Task: estimate the r2SCAN+U result for MgFeGaO4 (magnesium iron gallium oxide) (P4122, no. 91).
Answer: max. atomic moment 4.00 μ_B, saturation magnetisation μ_0M_s 0.00 T and magnetic energy difference ΔE = E_other − EFM (lowest-energy other order) -8 meV per magnetic atom

Task: estimate the r²SCAN result for Co2BeB2 (cobalt beryllium boride) (P4/mbm, no. 127).
Answer: max. atomic moment 0.86 μ_B, saturation magnetisation μ_0M_s 0.55 T, magnitude of the spin polarization at the Fermi level 35 % and magnetic energy difference ΔE = E_other − EFM (lowest-energy other order) 4 meV per magnetic atom

Task: estimate the r2SCAN+rVV10 result for double perovskite Sr2YbNbO6 (remark: the magnetic order is undecided).
Answer: max. atomic moment 0.94 μ_B, saturation magnetisation μ_0M_s 0.09 T and magnetic energy difference ΔE = E_other − EFM (lowest-energy other order) 0.0 meV per magnetic atom

Task: estimate the r2SCAN+rVV10 result for MnNbSe5 (manganese niobium selenide) (P21/m, no. 11) (remark: the magnetic order is undecided).
Answer: max. atomic moment 3.64 μ_B, saturation magnetisation μ_0M_s 0.28 T, magnitude of the spin polarization at the Fermi level 61 % and magnetic energy difference ΔE = E_other − EFM (lowest-energy other order) 0.0 meV per magnetic atom

Q: What does r2SCAN+rVV10 give for PdIn15Se16S8 (P1) (remark: the magnetic order is undecided)?
A: The max. atomic moment is 0.33 μ_B, the saturation magnetisation μ_0M_s is 0.01 T and the magnetic energy difference ΔE = E_other − EFM (lowest-energy other order) is 0.0 meV per magnetic atom.

Task: estimate the r2SCAN+U result for Sr7Cu8MnO16 (I-4m2) (remark: the magnetic order is undecided).
Answer: max. atomic moment 4.40 μ_B, saturation magnetisation μ_0M_s 0.14 T and magnetic energy difference ΔE = E_other − EFM (lowest-energy other order) 1 meV per magnetic atom

Q: What does r²SCAN give for Fe4AlGe (P3m1)?
A: The max. atomic moment is 2.81 μ_B, the saturation magnetisation μ_0M_s is 1.50 T, the magnitude of the spin polarization at the Fermi level is 57 % and the magnetic energy difference ΔE = E_other − EFM (lowest-energy other order) is 29 meV per magnetic atom.

Task: estimate the r²SCAN result for Cu16Zn8Sn7MoS32 (I-4, no. 82) (remark: the magnetic order is undecided).
Answer: max. atomic moment 1.17 μ_B, saturation magnetisation μ_0M_s 0.02 T and magnetic energy difference ΔE = E_other − EFM (lowest-energy other order) 0.0 meV per magnetic atom

Q: What does r²SCAN give for Li2AgF4 (lithium silver fluoride) (P21/c, no. 14) (remark: the magnetic order is undecided)?
A: The max. atomic moment is 0.56 μ_B, the saturation magnetisation μ_0M_s is 0.16 T and the magnetic energy difference ΔE = E_other − EFM (lowest-energy other order) is -1 meV per magnetic atom.

Task: estimate the r2SCAN+U result for Mg24Zn4Ni3GeO32 (I4/mmm) (remark: the magnetic order is undecided).
Answer: max. atomic moment 1.65 μ_B, saturation magnetisation μ_0M_s 0.04 T and magnetic energy difference ΔE = E_other − EFM (lowest-energy other order) -61 meV per magnetic atom

Q: What does HSE give for LiNiAsO4 (Imma, no. 74)?
A: The max. atomic moment is 1.72 μ_B, the saturation magnetisation μ_0M_s is 0.00 T and the magnetic energy difference ΔE = E_other − EFM (lowest-energy other order) is -9 meV per magnetic atom.

Q: What does r2SCANh give for Y7NiNb8O32 (yttrium nickel niobium oxide) (P1, no. 1) (remark: the magnetic order is undecided)?
A: The max. atomic moment is 2.00 μ_B and the saturation magnetisation μ_0M_s is 0.06 T.

Q: What does HSEsol give for HfV2O6 (hafnium vanadium oxide) (Pbcn, no. 60) (remark: the magnetic order is undecided)?
A: The max. atomic moment is 0.75 μ_B, the saturation magnetisation μ_0M_s is 0.26 T and the magnetic energy difference ΔE = E_other − EFM (lowest-energy other order) is 0.0 meV per magnetic atom.

Q: What does r²SCAN give for Cu16In7SbO32 (C2)?
A: The max. atomic moment is 0.58 μ_B, the saturation magnetisation μ_0M_s is 0.00 T and the magnetic energy difference ΔE = E_other − EFM (lowest-energy other order) is -5 meV per magnetic atom.

Q: What does r²SCAN give for Zr3CoAs2 (zirconium cobalt arsenide) (Pnma, no. 62)?
A: The max. atomic moment is 0.78 μ_B, the saturation magnetisation μ_0M_s is 0.00 T, the magnitude of the spin polarization at the Fermi level is 0.00 % and the magnetic energy difference ΔE = E_other − EFM (lowest-energy other order) is -8 meV per magnetic atom.

Q: What does r2SCAN+rVV10 give for FeMo7S16 (P-6m2) (remark: the magnetic order is undecided)?
A: The max. atomic moment is 2.47 μ_B, the saturation magnetisation μ_0M_s is 0.05 T, the magnitude of the spin polarization at the Fermi level is 81 % and the magnetic energy difference ΔE = E_other − EFM (lowest-energy other order) is 0.0 meV per magnetic atom.

Q: What does r²SCAN give for Sr2CaIrO6 (P21/c)?
A: The max. atomic moment is 1.18 μ_B, the saturation magnetisation μ_0M_s is 0.00 T and the magnetic energy difference ΔE = E_other − EFM (lowest-energy other order) is -42 meV per magnetic atom.
Experimentally, it has an ordered moment of 1.33 μB (powder, for Ir, neutron diffraction).

Q: What does r²SCAN give for Ni21Sn2B6 (Fm-3m)?
A: The max. atomic moment is 0.63 μ_B, the saturation magnetisation μ_0M_s is 0.06 T, the magnitude of the spin polarization at the Fermi level is 15 % and the magnetic energy difference ΔE = E_other − EFM (lowest-energy other order) is 24 meV per magnetic atom.

Task: estimate the r²SCAN result for Sc2FeIr5B2 (scandium iron iridium boride) (P4/mbm, no. 127).
Answer: max. atomic moment 3.40 μ_B, saturation magnetisation μ_0M_s 0.40 T, magnitude of the spin polarization at the Fermi level 29 % and magnetic energy difference ΔE = E_other − EFM (lowest-energy other order) 11 meV per magnetic atom

Task: estimate the r2SCAN+rVV10 result for Hg2MnBr6 (mercury manganese bromide) (P-31m, no. 162).
Answer: max. atomic moment 4.51 μ_B, saturation magnetisation μ_0M_s 0.00 T and magnetic energy difference ΔE = E_other − EFM (lowest-energy other order) -2 meV per magnetic atom

Q: What does r²SCAN give for Lu2PtSi2 (lutetium platinum silicide) (C2/m, no. 12)?
A: The max. atomic moment is 0.12 μ_B, the saturation magnetisation μ_0M_s is 0.06 T and the magnitude of the spin polarization at the Fermi level is 45 %.

Task: estimate the HSE result for CeTi2O5 (Pmmn).
Answer: max. atomic moment 0.95 μ_B, saturation magnetisation μ_0M_s 0.00 T and magnetic energy difference ΔE = E_other − EFM (lowest-energy other order) -14 meV per magnetic atom

Task: estimate the r²SCAN result for ZrRu3O8 (zirconium ruthenium oxide) (Immm, no. 71) (remark: the magnetic order is undecided).
Answer: max. atomic moment 1.00 μ_B, saturation magnetisation μ_0M_s 0.17 T and magnitude of the spin polarization at the Fermi level 32 %

Task: estimate the r²SCAN result for intermetallic CrRh6Ga5 (Cmmm, no. 65) (remark: the magnetic order is undecided).
Answer: max. atomic moment 3.16 μ_B, saturation magnetisation μ_0M_s 0.27 T, magnitude of the spin polarization at the Fermi level 52 % and magnetic energy difference ΔE = E_other − EFM (lowest-energy other order) -6 meV per magnetic atom